DFT results

B2 LaMg (space group Pm-3m) by PBEsol+D3(BJ) -> average volume per atom 28.1 Å^3/atom [observed: volume 31.05 Å³/atom (diffraction)]
monoclinic ordered Hf0.25Ti0.75Si0.75Ge0.25 (space group Pm), -1.6% biaxial strain in the (010) plane by GGA-PBEsol -> average volume per atom 15.1 Å^3/atom
rocksalt PbSe (space group Fm-3m) by RPBE -> Voigt–Reuss–Hill shear modulus 25.43 GPa, Young's modulus E in the Hill approximation 63.41 GPa, C11 101.1 GPa, C12 12.13 GPa, C44 17.17 GPa, Hill-averaged Poisson ratio 0.247 [observed: shear modulus 25.9 GPa (clausthalite), Young's modulus 66.9 GPa (clausthalite), C11 124 GPa (cubic), C12 19.3 GPa (300 K), C44 15.91 GPa (298 K), Poisson's ratio 0.28]
orthorhombic VTi3Si8 (vanadium titanium silicide) (space group Amm2) by PET-MAD-S 1.6 (machine-learned potential) -> average volume per atom 13.7 Å^3/atom
hcp Au (space group P63/mmc), +1% biaxial strain in the (11-20) plane, other dimensions held by GGA-PBE -> mean distance to the closest neighbouring atom 2.921 Å, minimum distance from Au to its nearest neighbors 2.921 Å, distance from gold to the furthest atom in its first coordination sphere 2.991 Å
orthorhombic Pb3Sb (lead antimonide) (space group Pmmm) by GGA-PBEsol (remark: doubtful) -> average vF 7.586 10⁵ m/s
rhombohedral ordered Hf0.5Zr0.5N (space group R-3m) by r²SCAN -> density of states N(E) averaged over approximately EF ± 0.2 eV 0.300 states/eV per atom, average vF 8.806 10⁵ m/s
trigonal Sn3SiGe5C9 (space group P31m), +2% biaxial strain in the (0001) plane by GLLB-SC -> CBM effective mass 0.34 m0
alpha-Sb2O3 by r2SCAN+D3(BJ) -> directionally averaged hole effective mass (harmonic mean) 2.146 m0
tetragonal ordered Sn0.5Ge0.5 (space group I-4m2), at 4 GPa by r²SCAN -> density of states N(E) averaged over approximately EF ± 0.2 eV 0.380 states/eV per atom, average vF 13.35 10⁵ m/s
tetragonal Ba-Mn-Pb compound BaMnPb2 (space group I4/mmm) by MACE-MPA-0 (machine-learned potential) -> heat of formation -0.06 eV/atom
hexagonal FeVN2Br2 (space group P-6m2) by GGA-PBEsol -> magnetization M 0.75 μB/atom
tetragonal ordered Mg0.75Zn0.25O (space group P4/mmm) by r2SCAN+rVV10 -> incompressibility 176 GPa
orthorhombic Sr2Cu3InO7 (strontium copper indium oxide) (space group Pmmm), at 2 GPa by GGA-PBEsol -> average volume per atom 12.1 Å^3/atom
α-GeSe (space group Pnma), +1.5% uniaxial strain along [001], other dimensions held by rSCAN -> directionally averaged hole effective mass (harmonic mean) 1.039 m0
HgI2 (mercury iodide), ultrathin sheet by GGA-PBE (remark: doubtful: the cell is unstable against strain in DFT) -> average in-plane Young's modulus of the sheet 15.90 N/m